DFT results

A15 V$_3$Ir by SevenNet-0 (machine-learned potential) => volume 13.7 Å³ per atom [measured: volume = 13.70 Å³/atom (diffraction)]
CrMoSi4C6 (P3m1) by HSE06 => volume 10.9 Å³ per atom
TlBiCl$_6$ (P312) by HSE06+D3 => volume 31.2 Å³ per atom
Heusler MnPd$_2$In, at 2.5 GPa by TPSS => volume 15.8 Å³ per atom
BaSrTe$_2$ (R$\bar{3}$m), +1.5% uniaxial strain along [11-20] by HSE06 => volume 40.8 Å³ per atom
Cs$_2$PbCl$_2$Br$_2$ (I4/mmm) by PBEsol => volume 40.0 Å³ per atom
Na2Pd3Se4 (Fmmm) by HISS => volume 23.3 Å³ per atom
YMnRuP$_2$ (I$\bar{4}$m2) by r2SCAN => volume 15.0 Å³ per atom
SrCa$_2$Al (P4mm) by PBEsol => volume 35.0 Å³ per atom
GaAl3P3Sb (Amm2) by HSE06 => volume 22.5 Å³ per atom
HfC$_2$ (P6/mmm) by r2SCAN+SOC => volume 9.7 Å³ per atom
sodium monouranate (Na$_2$UO$_4$) (I4/mmm) by HISS+SOC => volume 15.4 Å³ per atom [measured: Na2UO4 (Pccn): volume = 14.49 Å³/atom (diffraction)]
half-Heusler LuNiSb (F$\bar{4}$3m), at 8 GPa by PET-OMAD-S (machine-learned potential) => volume 18.5 Å³ per atom [measured: LuNiSb (F-43m) at ambient pressure: volume = 20.04 Å³/atom (diffraction)]
BaScAgS$_2$Se (Cmcm) by rev-vdW-DF2 => volume 24.0 Å³ per atom
Mg$_6$NPBi$_2$ (Fm$\bar{3}$m) by PBEsol => volume 19.8 Å³ per atom
MgSeS (Cm) by LDA => volume 21.7 Å³ per atom